AM05 gives RhNi3 (space group I4/mmm) (on the lattice of CoNi3) a net magnetization of 0.54 μB per atom.
rVV10 predicts that PtPO2F6 (space group Cmmm, orthorhombic) has a net magnetization of 0.10 μB per atom.
DFT-PBEsol gives Na2LiCe3S6 (space group C2/m) a net magnetization of 0.25 μB per atom.
DFT-r2SCAN predicts that Al2CoRh3Ni2 (space group Fmmm) has a net magnetization of 0.49 μB per atom.
DFT-r2SCAN gives Na4IrO4 (space group C2/m, monoclinic) a net magnetization of 0.33 μB per atom.
DFT-PBEsol gives WCu3 (space group Pm-3m, cubic) (in the WRu3 lattice) a net magnetization of 0.30 μB per atom.
GAM gives BaSr2NiS3O (space group C2/c, monoclinic) a net magnetization of 0.25 μB per atom.
r2SCAN+rVV10 gives BaCoS2O8 (space group C2/m, monoclinic) a net magnetization of 0.25 μB per atom.
HISS predicts that Rh2Cu3 (space group I4/mmm, tetragonal) (pressure: 8 GPa) (remark: doubtful: it relaxed to a cell whose proportions differ from the given one's by over 8%) has a net magnetization of 0.49 μB per atom.
optB86b-vdW+SOC predicts that Ni2PdO4 (space group Cmmm, orthorhombic) (remark: not the ground state) has a net magnetization of 0.49 μB per atom.
DFT-PBEsol predicts that WNi4 (space group I4/mmm, tetragonal) (in the WRh4 lattice) has a net magnetization of 0.32 μB per atom.
r2SCAN+rVV10 gives Heusler TaCo2Al ((001) in-plane biaxial strain of -2.25%) a net magnetization of 0.50 μB per atom. Measurements on unstrained TaCo2Al (Fm-3m) find a saturation moment per atom of 0.375 μB.